zincblende GaN was studied in TPSS (remark: doubtful: the cell isn't fully relaxed), where its computed smallest direct gap equals 1.563 eV. As measured, it has a band gap of 3.3 eV (cubic).
Within optB88-vdW, Ti2Ta (space group P3m1) is found to have a density of states within about 0.4 eV of the Fermi level of 1.630 states/eV per atom.
TiSiO4 (space group P2/c) (at 8 GPa) was studied in PBEsol (remark: doubtful), where its electron effective mass equals 2.11 electron masses.
Within PET-OMat-S (machine-learned potential), Si (space group C2/m) (+0.8% biaxial strain in the (001) plane) is found to have a volume of 21.5 Å³ per atom. In the lab, unstrained Si (Fd-3m) shows a volume of 20.02 Å³/atom (diffraction).
Within PBEsol, B2AlN3 (space group I-4m2) is found to have a computed smallest direct gap of 3.422 eV.
Ba2SrZr3O9 (space group Cmmm) was studied in PBEsol, where its density equals 5.971 g/cm³, its mean distance to the nearest neighbour equals 2.249 Å, its lattice constant a equals 5.894 Å, its lattice constant b equals 17.67 Å, its lattice constant c equals 4.166 Å and its mean distance from the Zr site to its 6 nearest neighbours equals 2.083 Å.
Within PET-MAD-S 1.6 (machine-learned potential), ZrSi5N8 (space group Pm) is found to have a volume of 11.5 Å³ per atom.
Within PW91, ZrTaC2 (space group R-3m) is found to have a volume of 12.1 Å³ per atom.
A sheet of HfSn2SSe5 was studied in LDA, where its electron affinity equals 5.77 eV.
Within PET-MAD-S 1.6+D3(BJ) (machine-learned potential), CuPt-ordered In2PAs (space group R3m) (+0.5% uniaxial strain along [0001]) is found to have a lowest optical phonon at the zone centre (negative if imaginary) of 46.67 cm⁻¹.
Within SevenNet-0+D3(BJ) (machine-learned potential), YGaAl2N4 (space group P-42m) is found to have a bulk modulus of 165 GPa.
ZrTaPdZn (space group P4mm) was studied in PBEsol, where its formation energy equals -0.17 eV per atom.
Zn2SO4 (space group P2/c) was studied in PBEsol, where its computed smallest direct gap equals 2.955 eV.
Within PBEsol, a nanosheet of HfSn2S5Se (biaxial in-plane strain ε = +1.5%) (remark: doubtful) is found to have an electron affinity of 5.69 eV.
CaMgF4 (space group P4/mmm) ((100) in-plane biaxial strain of +2%, no out-of-plane cell relaxation) was studied in PBE0@PBE, where its computed smallest direct gap equals 8.983 eV.
Cu3Au-type Pt3Mn was studied in CHGNet 0.3.0 (machine-learned potential), where its shear modulus (Hill average) equals 21.84 GPa, its Young's modulus (Hill average) equals 62.53 GPa, its elastic constant C11 equals 169.2 GPa, its elastic constant C12 equals 143.7 GPa, its elastic constant C44 equals 31.31 GPa and its Poisson's ratio (Hill average) equals 0.431.
ScFe5 (space group P6/mmm) (at 2 GPa) was studied in PBE, where its volume equals 13.1 Å³ per atom.
Within LDA, Ti2CTe2 (space group I4/mmm) is found to have a computed band gap of 0.00 eV.
hcp Ag (space group P63/mmc) was studied in r2SCAN, where its density of states within about 0.2 eV of the Fermi level equals 0.276 states/eV per atom.
Zr2TiMoN4 (space group I-4m2) (+1% biaxial strain in the (001) plane) was studied in r2SCAN, where its volume equals 11.1 Å³ per atom.
Within PBE, chalcopyrite CuInS2 (space group I-42d) is found to have a lattice constant a of 5.578 Å, a lattice constant c of 11.24 Å, a density of 4.606 g/cm³, a mean distance to the nearest neighbour of 2.378 Å, a shortest distance from In to its first shell of neighbours of 2.519 Å and a longest distance from In to its first shell of neighbours of 2.519 Å. In the lab, it shows a = 5.52 Å (298 K) and a density of 4.75 g/cm³ (chalcopyrite).
CdZn3S4 (space group P3m1) (under biaxial strain of +1.5% in the (10-10) plane) was studied in Stillinger-Weber (force field), where its energy relative to the unstrained cell equals 3.782 meV/atom and its mean in-plane stress, positive in tension equals 1.877 GPa.
Cu2In2SnSb (space group P-4m2) was studied in PBE (remark: doubtful: it includes the strain energy of another functional's geometry), where its formation energy equals 0.02 eV per atom.
Within mBJ, Sn4SiGe3N8 (space group P1) is found to have a computed band gap of 1.73 eV.
Within SevenNet-0 (machine-learned potential), Sr2RuNbO6 (space group P4/mmm) (under biaxial strain of +0.8% in the (110) plane) is found to have an energy relative to the unstrained cell of 1.250 meV/atom and a mean in-plane stress, positive in tension of 1.868 GPa.
BaV2O5 (space group C2) was studied in PBE+U, where its formation energy equals -2.75 eV per atom.
In2SeS (space group Pmn2_1) was studied in HSE06, where its computed smallest direct gap equals 2.137 eV.
Within PBEsol, Cd3S2Se (space group Cm) (under biaxial strain of -1.5% in the (100) plane) is found to have a hole mass (harmonic mean over directions) of 0.260 m_e, an energy relative to the unstrained cell of 2.753 meV/atom and a mean in-plane stress, positive in tension of -1.011 GPa.
hexagonal tungsten bronze NaW3O9 (space group P6/mmm) was studied in PBEsol (remark: doubtful: it includes the strain energy of another functional's geometry), where its formation energy equals -2.21 eV per atom.
CoCu2Al (space group R3m) was studied in EAM (force field), where its elastic constant C44 equals 24.16 GPa, its Poisson's ratio (Hill average) equals 0.352, its longitudinal speed of sound in a polycrystal equals 4.271 km/s, its transverse speed of sound in a polycrystal equals 2.043 km/s and its elastic Debye temperature equals 292.5 K.
Within SCAN, RuCoNi2Si8 (space group Cmmm) is found to have a volume of 13.2 Å³ per atom.
Within LDA, W2SeTe3 (space group P-6m2) (P3m1 ordered phase, 0% dissimilar pairs) is found to have a hole mass (harmonic mean over directions) of 0.509 m_e.